Calculated properties

| Crystal | Space group | experimental value | Theory | Remark | Result |
|---|---|---|---|---|---|
| thenardite-type cadmium orthosilicate | - | bulk modulus = 119.5 GPa (by diffraction, on a single crystal) | optB86b-vdW | - | incompressibility 121 GPa |
| hexagonal Mn5Si3 | P63/mcm | a = 6.912, c = 4.81 Å (hexagonal) | PBE | - | unit cell dimension c 4.641 Å |
| hausmannite (trimanganese tetroxide) | - | ordered moment = 3.25 μB (hausmannite, for Mn, 4.7 K, octahedral B' site) | PBE+D3 | D3 may have made this false | Mn spin moment 3.70 Bohr magnetons |
| LuSi (lutetium monosilicide) | Cmcm, #63 | - | MS2 | - | atomic volume 19.6 Å³/atom |
| sphene (calcium titanosilicate) | C2/c, #15 | - | BLYP | - | lattice constant a 6.741 Å; b 8.819 Å; unit cell dimension c 7.187 Å; unit cell parameter beta 114.35 degrees |
| CsCl-type iron monoaluminide | - | bulk modulus = 138 GPa (298 K, isothermal) | r²SCAN+D4 | - | incompressibility 110 GPa |
| CeOs4P12 | Im-3, #204 | a = 8.063 Å (filled skutterudite, LaFe4P12 type) | vdW-DF-cx | - | lattice constant a 8.074 Å |
| chalcopyrite copper gallium selenide | - | bulk modulus = 71 GPa (chalcopyrite) | PBE+D3 | - | incompressibility 68 GPa |
| rock salt silver(I) bromide | Fm-3m, #225 | formation enthalpy = -23.78 kcal/mol (298.15 K) | PET-OMat (a learned potential that was trained on PBE), at its own relaxed structure and not DFT's | - | ΔHf -0.33 eV atom⁻¹ |
| rock salt caesium hydride | Fm-3m, #225 | - | SCAN | - | C33 26.0 GPa; C44 4.5 GPa; C66 4.5 GPa |
| orpiment (diarsenic trisulfide) | - | As2S3 (amorphous): longitudinal speed of sound = 2.6 km/s (298 K), transverse speed of sound = 1.49 km/s (290 K), Debye temperature = 171 K (from elastic constants, sound velocities) | PBE | it relaxed far from the starting structure | longitudinal acoustic velocity (vL) 1.98 km s⁻¹; transverse speed of sound 1.15 km s⁻¹; θD 84.7 K |
| α-Sn | Fd-3m | a = 6.46 Å (α) | RPBE | - | lattice constant a 6.732 Å |